Computed values

compound	space group	theory	K$_0$ [GPa]	experiment
spinel MnFe$_2$O$_4$	-	PBE+U	150	bulk modulus 185 GPa (spinel)
tetragonal Fe$_2$As	P4/nmm, No. 129	r2SCAN+D3	111	bulk modulus 168.6 GPa (high-pressure synchrotron X-ray diffraction)